DFT results

MS-B86bl gives CuTaSi$_2$ (No. 129) (with the lattice vectors of HfCuSi$_2$) a calculated band gap of 0.00 eV.
DFT-LDA predicts that MgCu2Cd (Fm-3m) has a density of states within about 0.2 eV of the Fermi level of 0.259 states/eV per atom and a mean Fermi velocity of 12.74 10⁵ m/s.
In experiments on unstrained Co3Si (phase not stated), the band gap is 0 eV (metallic, no gap). HSE gives Co3Si (P63/mmc) (+2.4% uniaxial strain along [0001]) a calculated band gap of 0.00 eV.
When Mn3PtN (Pm-3m) is measured, the volume is 12.53 Å³/atom (diffraction). HSE predicts that antiperovskite Mn3PtN (Pm-3m) (remark: not the ground state) has a volume of 13.2 Å³/atom.
HSE gives SnNi$_4$Y (No. 65) an elastic Debye temperature of 368.2 K.
GGA-PBEsol gives Pb$_2$Ge$_3$C (No. 8) (at a pressure of 4 GPa) (remark: without LO-TO splitting) a highest zone-center phonon of 634 cm-1.
Experimentally, BeS (F-43m) has a formation enthalpy of -1.21 eV/atom (298 K). HSE06+D3(BJ) gives zinc-blende beryllium sulfide (remark: doubtful: it includes the strain energy of another functional's geometry) a formation energy of -1.27 eV/atom.
PET-MAD-S 1.6 (machine-learned potential) predicts that Ca$_2$Ba$_3$As$_4$ (No. 12) has a lowest optical phonon at the zone centre (negative if imaginary) of 53.66 cm⁻¹.
AM05 predicts that NbTl$_2$NaSe$_4$ (No. 121) has a calculated band gap of 1.71 eV.
optB86b-vdW predicts that MnNi$_4$Ge$_3$ (No. 229) (remark: not the ground state) has a calculated band gap of 0.00 eV.
rSCAN gives Te$_2$Se (No. 186) (+3% [1$\bar{1}$00] uniaxial strain, lateral dimensions fixed) a calculated smallest direct gap of 0.670 eV.
r2SCAN-L gives MoNbAs$_2$ (No. 44) a volume of 17.0 Å³/atom.